Simulation summary

Ag3AsO4 (Pmn21) by HSE06 => volume 15.6 Å³ per atom; vs expt.: Ag3AsO4 (P-43n): volume 14.31 Å³/atom (diffraction)
MnNiAl2 (P4/mmm) by r2SCAN, at 300 K with vibrations => volume at 300 K with vibrations by r2SCAN 12.98 Å³ per atom
orthorhombic Na$_3$P (Pmmn, No. 59) by r2SCAN => formation energy -0.42 eV per atom; vs expt.: Na3P (Na3As type, P63/mmc): formation enthalpy -32 kcal/mol
LiMg2InSb4 (Pc), (001) surface by r2SCAN => surface energy 0.39 J/m²